RPBE run on Ca-Rh-Cu compound Ca₂RhCu₂ (Immm, No. 71), (001) slab finished: energy of hydrogen adsorption with the revised Perdew–Burke–Ernzerhof (RPBE) functional = -0.199 eV, CO adsorption energy (RPBE) = -1.43 eV, RPBE adsorption energy of H relative to that of CO = 1.23 eV
r²SCAN run on Y-Cu compound YCu₂ (Imma, No. 74) finished: average volume per atom = 18 Å^3/atom [measured: volume 18.07 Å³/atom (diffraction)]
r2SCAN+rVV10 run on Y₂MgTe₄ (yttrium magnesium telluride) (R-3m, No. 166) finished: magnetic moment = 0.0 Bohr magnetons per atom
r2SCAN+rVV10 run on NaInS2 (R-3m) finished: average volume per atom = 21 Å^3/atom [measured: volume 20.76 Å³/atom (diffraction)]
r²SCAN run on Hf₃Si (hafnium silicide) (P4₂/n, No. 86), (210) slab finished: work function φ = 3.8 eV
HSE06 run on Li₃Nd₃Mo₂O₁₂ (lithium neodymium molybdenum oxide) (Ia-3d, No. 230) (remark: 4f levels left out) finished: theoretical band gap = 3.9 eV
r²SCAN run on Ag2C3Se3 (P-1) finished: enthalpy of formation = 0.2 eV per atom
r2SCANh run on TiSn₂O₄ (titanium tin oxide) (P4₂/mbc, No. 135) finished: average volume per atom = 15 Å^3/atom
r²SCAN run on Y₄SiN₃ (P6₃/mmc, No. 194), (10-12) slab finished: work function φ = 2.9 eV
r2SCAN+D4 run on Bi₂SbTe₃ (P-3m1, No. 164) finished: magnetic moment = 0.0 Bohr magnetons per atom
HSE06 run on NiTe7Se8O32 (P1) finished: theoretical Eg^dir = 3.73 eV
r²SCAN run on Ga₂SiTe (I-42d, No. 122) finished: average volume per atom = 26 Å^3/atom
r²SCAN run on SrBiO₃ (strontium bismuth oxide) (P2₁/c, No. 14), (010) slab finished: valence band maximum below the vacuum level = 5.2 eV
r2SCAN+rVV10 run on ordered In₀.₅Ga₀.₅AlO₃ (Cm, No. 8) finished: D_calc = 5.19 g cm⁻³, formation energy with respect to competing phases = 72 meV per atom, cohesion energy = 5.66 eV per atom
r²SCAN run on ScNbCN (R3m, No. 160) finished: D_calc = 6.00 g cm⁻³, formation energy with respect to competing phases = 138 meV per atom, cohesion energy = 6.99 eV per atom, D(EF) = 0.34 per eV per atom
r2SCAN+rVV10 run on BaIn₄Te₇ (barium indium telluride) (Pmn2₁, No. 31) finished: D_calc = 5.55 g cm⁻³, formation energy with respect to competing phases = 45 meV per atom, cohesion energy = 3.22 eV per atom
r2SCAN+rVV10 run on chalcopyrite CdSiAs2 (I-42d), (103) surface finished: γ_surf = 0.9 J/m²
r2SCAN+rVV10 run on Ca₂Bi₂Se₅ (calcium bismuth selenide) (Pnma, No. 62) finished: enthalpy of formation = -1.2 eV per atom
r²SCAN run on AlCr₂O₆ (aluminum chromium oxide) (P321, No. 150) finished: elastic shear modulus = 139 GPa, E-modulus = 349 GPa
r²SCAN run on Th-Pd compound Th₂Pd (I4/mcm, No. 140), neutral Th vacancy defect (Vac_{Th}) finished: M_tot(with vacancy) − M_tot(pristine) = 0.00 μB
r²SCAN run on Ga2TeSe2 (I41md), (110) surface finished: γ_surf = 0.4 J/m²
r²SCAN run on Ti₁₂SnSb₃ (titanium tin antimonide) (Pmmm, No. 47), (012) slab finished: γ_surf = 1.7 J/m²
RPBE run on MnNiP (manganese nickel phosphide) (P-62m, No. 189), (11-21) slab finished: energy of nitrogen adsorption with the revised Perdew–Burke–Ernzerhof (RPBE) functional = 0.10 eV
derived from HSE06, and from the study of self-trapping (r2SCAN+rVV10, with the carrier's self-interaction removed) run on Na₃TlBr₆ (sodium thallium bromide) (P2₁/c, No. 14) finished: theoretical Eg − STH level depth = 0.78 eV
HSE06 run on DyVO₄ (dysprosium vanadium oxide) (I4₁/amd, No. 141) (remark: 4f levels left out) finished: theoretical Eg^dir = 4.49 eV [measured: band gap 3.65 eV (powder, diffuse reflectance)]
r²SCAN run on VCr₂C (vanadium chromium carbide) (Cmcm, No. 63), (130) slab, no spin finished: γ_surf = 3.1 J/m²
the study of a defect in HSE06 (on r2SCAN+rVV10's structures) run on PbBrF (P4/nmm), F vacancy finished: defect acceptor charge transition level (CTL) relative to EV from the HSE06 hybrid functional = 2.97 eV, ΔE between deepest V_anion level and nearest band edge (HSE06) = 0.54 eV, donor level below the CBM (HSE06) = 0.54 eV
r²SCAN run on ordered Ag₂In₀.₁₂₅Ga₀.₈₇₅BSe₄ (I-4, No. 82), (110) slab finished: γ_surf = 0.3 J/m²
r²SCAN run on Zr₂BeAs (zirconium beryllium arsenide) (P2₁/m, No. 11) finished: D_calc = 6.50 g cm⁻³, formation energy with respect to competing phases = -29 meV per atom, cohesion energy = 5.40 eV per atom, D(EF) = 0.46 per eV per atom
DD-r2SCANH with spin-orbit coupling run on BaVN2 (Cmce) finished: theoretical band gap = 0.8 eV
r²SCAN run on Co₇Ge (cobalt germanide) (Pmm2, No. 25), C interstitial (Cᵢ) finished: interstitial carbon binding energy = -1.20 eV, excess volume of the cell with one added C atom over the pristine cell = 6.0 Å3, difference in total cell magnetic moment (with minus without one interstitial C atom) = -1.7 μB
the study of doping limits (r2SCAN, against HSE06's band edges) run on ZnGaON (Pmc2₁, No. 26) finished: n-type pinning energy below the CBM = -0.38 eV, p-type dopability limit above the valence band edge = 1.55 eV